DFT results

We ran SCAN+rVV10 on wurtzite ZnO in P63mc (+2.25% shear strain between [0001] and [1-100]) (remark: doubtful: the cell isn't fully relaxed) and found that its energy relative to the unstrained cell is 0.508 meV/atom and its shear stress is 0.839 GPa. We ran DFT-PBEsol on BeNaN in Cmce, no. 64 (remark: doubtful: two programs disagree under PBEsol) and found that its lowest optical phonon at the zone centre (negative if imaginary) is 91.35 cm⁻¹. We ran WC on Ta3Ru in Pm-3n (remark: doubtful: it includes the strain energy of another functional's geometry) and found that its formation energy is -0.2 eV/atom. We ran DFT-PBEsol on hcp silver (+0.75% shear, axes [11-20] and [0001]) (remark: without LO-TO splitting) and found that its highest zone-center phonon frequency is 173 cm-1. We ran DFT (LDA) on VN (vanadium nitride) in P-62m, no. 189 and found that its volume is 9 Å³/atom. In the lab, VN (Fm-3m) shows a volume of 8.77 Å³/atom (diffraction). When In3CuLa4 in Pmm2, no. 25 is calculated with PET-OMat-S (machine-learned potential) (remark: without LO-TO splitting), the highest zone-center phonon frequency is 149 cm-1. When YNi4Al in Cmmm is calculated with DFT (r2SCAN), the volume is 14 Å³/atom. When WInO4 in C2/m is calculated with hybrid DFT (HSE06), the density is 8.459 g/cm³, the mean distance to the nearest neighbour is 1.969 Å, the lattice constant a is 9.703 Å, the lattice constant b is 6.047 Å, the lattice constant c is 4.858 Å and the β of the conventional cell is 92.39 °.